DFT results

According to r2SCAN, Er2S3 (space group Pnma) has an atomic volume of 21 Å³ per atom. Experiment gives Er2S3 (P21/m) a volume of 22.95 Å³/atom (diffraction).

According to r2SCAN+rVV10, calcium indium sulfide (CaIn2S4) (space group Cccm) has an atomic volume of 24 Å³ per atom. Experimentally, CaIn2S4 (Fd-3m) has a volume of 22.33 Å³/atom (diffraction).

At the r2SCAN+rVV10 level, SrZn3O4 (space group Cmc21) shows an atomic volume of 13 Å³ per atom.

According to r2SCAN+rVV10, La3RhTe3 (space group I4132) has an atomic volume of 35 Å³ per atom.

According to r2SCAN, TaIn (space group P4/nmm) has an atomic volume of 20 Å³ per atom.

At the r2SCAN level, SrPoO3 (space group Pnma) shows an atomic volume of 17 Å³ per atom.

At the r2SCAN level, Ta3Re2Au2 (space group I4/mmm) shows an atomic volume of 17 Å³ per atom.

According to r2SCAN, half-Heusler lithium zinc arsenide has an atomic volume of 17 Å³ per atom.